Within HSE06 hybrid DFT, CdMgTeSe (R3m) is found to have a calculated least direct gap of 1.83 eV and a calculated band gap with spin-orbit coupling of 1.53 eV.

Within HSE06 hybrid DFT, AcH₂I (P-3m1) is found to have a calculated least direct gap of 4.08 eV and a calculated band gap with spin-orbit coupling of 3.49 eV.

InGeTe (R-3m) was studied in HSE06 hybrid DFT, where its calculated least direct gap equals 0.19 eV, its calculated band gap with spin-orbit coupling equals 0.09 eV, its density equals 5.29 g/cm³ and its energy above competing phases equals 38 meV/atom.

Nd₂SiI₂ (R-3m) was studied in HSE06+D3 (remark: 4f levels left out), where its calculated least direct gap equals 0.50 eV.

Within HSE06 hybrid DFT, AlGaAg₂O₄ (P-3m1) is found to have a calculated least direct gap of 3.79 eV and a calculated band gap with spin-orbit coupling of 2.41 eV.

Within HSE06 hybrid DFT, Fe₂B₂O₅ (P-1) is found to have a calculated least direct gap of 3.64 eV, a density of 3.88 g/cm³ and an energy above competing phases of 14 meV/atom. Experiment gives it a band gap of 3.6 eV (absorption edge from diffuse reflectance).

Within HSE06 hybrid DFT, GaCd₂CuTe₄ (Pmn2₁) is found to have a calculated least direct gap of 1.39 eV and a calculated band gap with spin-orbit coupling of 1.13 eV.

Ba3InAs3 (Pnma) was studied in HSE06 hybrid DFT, where its calculated least direct gap equals 1.07 eV and its calculated band gap with spin-orbit coupling equals 0.99 eV.

TlDyS2 (R-3m) was studied in HSE06 hybrid DFT (remark: 4f levels left out), where its calculated least direct gap equals 3.20 eV and its calculated band gap with spin-orbit coupling equals 1.93 eV.

Ba4Sb4Se11 (Pnnm) was studied in HSE06 hybrid DFT, where its calculated least direct gap equals 1.70 eV and its calculated band gap with spin-orbit coupling equals 1.63 eV.

Within r2SCANh, InBiS₂ (P2₁/m) is found to have a calculated least direct gap of 0.45 eV, a density of 6.02 g/cm³ and an energy above competing phases of 21 meV/atom.

ullmannite-type IrBiSe was studied in HSE06 hybrid DFT, where its calculated least direct gap equals 1.65 eV, its calculated band gap with spin-orbit coupling equals 1.06 eV, its density equals 12.73 g/cm³ and its energy above competing phases equals -94 meV/atom. Measurements on it find a density of 12.82 g/cm³ (pyrite type, 298 K, ordered, X-ray density).